{"compound": "HgAlSbSe", "space_group": "R3m", "method": "PET-OMat-S (machine-learned potential)", "bulk modulus [GPa]": 42}
{"compound": "wolframite-type TaGaO4", "space_group": "No. 13", "lab value": "a = 4.593, b = 5.569, c = 4.965 Å (298 K, synchrotron powder XRD, on the paper's own axes)", "method": "HSE", "cell parameter a [Å]": 4.599, "unit cell dimension b [Å]": 5.580, "lattice parameter c [Å]": 4.968, "ρ [g/cm3]": 8.198, "mean NN distance [Å]": 1.929}
{"compound": "BC8 Si", "system": "+2.4% uniaxial strain along [001]", "method": "modified Tersoff (force field)", "strain energy [meV atom⁻¹]": -2.247, "stress along the uniaxial loading direction (positive for tension) [GPa]": -1.660}
{"compound": "Be4ZnTe5 (beryllium zinc telluride)", "space_group": "No. 119", "method": "GGA-PBEsol", "hole effective mass (harmonic mean over directions) [m_0]": 0.285, "Hill-averaged shear modulus G_H [GPa]": 36.11, "polycrystalline Young's modulus (Hill) [GPa]": 89.78, "elastic constant C11 [GPa]": 112.1, "elastic constant C12 [GPa]": 21.24}